Simulation summary

PBEsol, quasi-harmonic to first order predicts that tetragonal lanthanum carbide (space group I4/mmm) has an orientationally averaged linear TEC α at T = 300 K (GGA-PBEsol) of 9.3 ×10⁻⁶ K⁻¹, an average αL (PBEsol, 300–1000 K) of 10.2 ×10⁻⁶ K⁻¹, a PBEsol Grüneisen parameter γ at 300 K of 1.35 and a (∂P/∂T)_V at 300 K from PBEsol of 2.67 MPa/K.

r2SCAN predicts that lithium triniobate (space group P21/c) has a magnetic moment per atom of 0.00 μB/atom.

HSE06 predicts that bismuth silicon oxide (space group I-4) has a calculated Eg of 3.54 eV. In experiments on Bi12SiO20 (I23), the band gap is 3.25 eV (300 K, photocurrent excitation).

r2SCAN predicts that the (110) surface of ThPtSi3 (space group I4mm) has a vacuum work function of 4.30 eV.

r2SCAN predicts that InLa4S3 (space group Pm-3m) has a minimum over directions of the r2SCAN phonon-limited resistivity ρ at 300 K of 23.07 micro-ohm cm, a r2SCAN electrical resistivity anisotropy ratio (max/min) of 1.00, a ρph(77 K) from Ziman's formula with r2SCAN of 4.03 micro-ohm cm, a r2SCAN phonon-limited TCR at 300 K of 0.355 % per K, an electron transport lifetime τtr at 300 K (Drude model, r2SCAN) of 26.4 fs and a r2SCAN plasma frequency of 2.83 eV.

r2SCAN gives GaAl4Sb4As (space group I-4) a formation enthalpy of -0.32 eV/atom.

anisotropic Eliashberg theory in r2SCAN gives B2CNi2Sm (space group I4/mmm) a Tc (anisotropic Eliashberg, r2SCAN) of 2.0 K.

r2SCAN predicts that a (100)-oriented surface of IrNb6Si (space group Pmna) has a surface energy of 2.49 J m-2.

perturbation theory (r2SCAN) gives In2GaAlSiTe4 (space group P-3m1) an ε∞ (AMSET input) of 8.5.

PBEsol gives MgPdSn (space group F-43m) a V/N of 20.6 Å³ per atom.

Boltzmann equation in r2SCAN+U predicts that Mg4NiO5 (space group R-3m) (temperature: 300) has an average frequency-normalised phonon broadening at 300 K from r2SCAN+U Boltzmann transport calculations of 0.90 % and a wave-like tunneling fraction of the lattice thermal conductivity at 300 K from the Boltzmann transport equation with r2SCAN+U of 3.00 %.

HSE06 gives AsBePSe2SiZn2 (space group Pmm2) a calculated min. direct gap of 1.40 eV.

r2SCAN gives sodium yttrium oxide (space group R-3m) (temperature: 300) a c-axis phonon thermal conductivity κph at T = 300 K (Boltzmann transport equation, r²SCAN meta-GGA) of 4.30 W m-1 K-1.

r2SCAN+rVV10 predicts that the (01-15) surface of Sr4ONH2 (space group R-3m) has a surface energy of 0.41 J m-2.

HSE06 predicts that Ba2Pb (space group C2/m) has a calculated Eg of 0.00 eV.

HSE06 gives antiferrodistortive strontium titanium trioxide a calculated min. direct gap of 3.39 eV. Measurements on it find a band gap of 3.26 eV (perovskite, single crystal, 3 K, optical absorption).